First-principles data

DFT (PBEsol) gives NiAs-type IrSn (P63/mmc) (-0.8% biaxial strain in the (0001) plane) a lattice parameter a of 3.948 Å, a unit-cell parameter c of 5.634 Å, a density of 13.57 g/cm³, a mean nearest-neighbour (NN) spacing of 2.680 Å, a minimum first-shell coordination distance d_min of Ir of 2.680 Å and a longest center-to-vertex distance in the Ir coordination polyhedron of 2.817 Å. Experiment gives unstrained IrSn (NiAs type, P63/mmc) a = 3.988, c = 5.567 Å.

WC gives zinc-blende CdTe ((001) biaxial strain, ε = +2.4%) a hole effective mass mh* harmonically averaged over directions of 0.113 m0. In the lab, unstrained CdTe (F-43m) shows a hole mass of 0.72 mₑ (of the heavy hole).

DFT (PBEsol) gives rock-salt NaCl (Fm-3m) (at 6 gigapascals) a polycrystalline shear modulus in the Voigt-Reuss-Hill approximation of 22.15 GPa, a Hill Young's modulus EH of 58.21 GPa, an elastic tensor component C11 of 117.4 GPa, an elastic tensor component C12 of 19.63 GPa and an elastic tensor component C44 of 12.20 GPa. In the lab, NaCl (Fm-3m) at ambient pressure shows a Young's modulus of 40.1 GPa, a C11 of 57.33 GPa (4.2 K) and a C44 of 12.6 GPa (single crystal, 298 K, adiabatic). In the lab, NaCl (rock salt, Fm-3m) at ambient pressure shows a shear modulus of 14.69 GPa (297 K, Hill average from single-crystal constants, resonance). In the lab, NaCl (rock-salt, Fm-3m) at ambient pressure shows a C12 of 12.4 GPa (single crystal, 298 K).

MACE-MPA-0 (machine-learned potential) gives WMoGe2Si2 (P4/mmm) a compression modulus of 202 GPa.

DFT (PBEsol) gives antifluorite Li2Se (Fm-3m) a volume of 17.4 Å^3/atom. Experiment gives it a volume of 18.05 Å³/atom (diffraction).

PET-OMAD-S (machine-learned potential) gives half-Heusler HfNiSn (F-43m) a longitudinal sound velocity vl (polycrystalline) of 4.494 km s⁻¹, a transverse elastic wave velocity in the polycrystal of 2.558 km s⁻¹ and a θD from the mean sound velocity of 320.7 K.

DFT-LDA predicts that Pt2Ge3 (P-3m1) has a N(E) within ~0.2 eV of EF of 0.472 states/eV per atom.

PET-OMAD-S (machine-learned potential) gives rock-salt AgBr (Fm-3m) (at 4 gigapascals) (remark: without LO-TO splitting) a highest-frequency Γ mode without LO–TO splitting of 112 cm⁻¹. Experimentally, AgBr (Fm-3m) at ambient pressure has a highest zone-centre phonon of 79 cm⁻¹ (290 K, far-infrared reflection).

DFT (PBEsol) gives ZnO (F-43m) (+2% biaxial strain in the (001) plane) a density of 5.697 g/cm³, a mean nearest-neighbour (NN) spacing of 1.976 Å, a minimum first-shell coordination distance d_min of O of 1.976 Å, a longest center-to-vertex distance in the O coordination polyhedron of 1.976 Å and an εzz (z normal to the (001) plane) of -3.223 %. In experiments on unstrained ZnO (zincite, P63mc), the density is 5.61 g/cm³.

MS2 gives BaLiAs (P-6m2) a volume of 27.0 Å^3/atom.

DFT (PBEsol) gives L10 ZnPt a compression modulus of 204 GPa.

DFT (PBEsol) predicts that wurtzite GaN (P6_3mc) ((0001) biaxial strain, ε = +1.5%) (remark: doubtful) has an εzz (z normal to the (0001) plane) of -0.755 %.

DFT (PBEsol) predicts that ordered SrTe0.5Se0.5 (P4/mmm) has a density of 4.780 g/cm³, a mean nearest-neighbour (NN) spacing of 3.212 Å, a mean interatomic distance between selenium and its 6 nearest neighbouring atoms of 3.213 Å and a mean interatomic distance between tellurium and its 6 nearest neighbouring atoms of 3.213 Å.

DFT (PBEsol) predicts that VWGe4 (P4/mmm) has a room-temperature resistivity of 20.3 micro-ohm cm.

PET-OMat-S (machine-learned potential) gives Al2GaP3 (I-4m2) (under uniaxial strain of +1.6% in the [001] direction) an E_strain of 1.474 meV per atom and a tension-positive uniaxial stress of 1.446 GPa.

DFT (PBEsol) gives Mg2CaSb2 (P-3m1) ((0001) biaxial strain, ε = +0.5%) (remark: without LO-TO splitting) a highest-frequency Γ mode without LO–TO splitting of 243 cm⁻¹.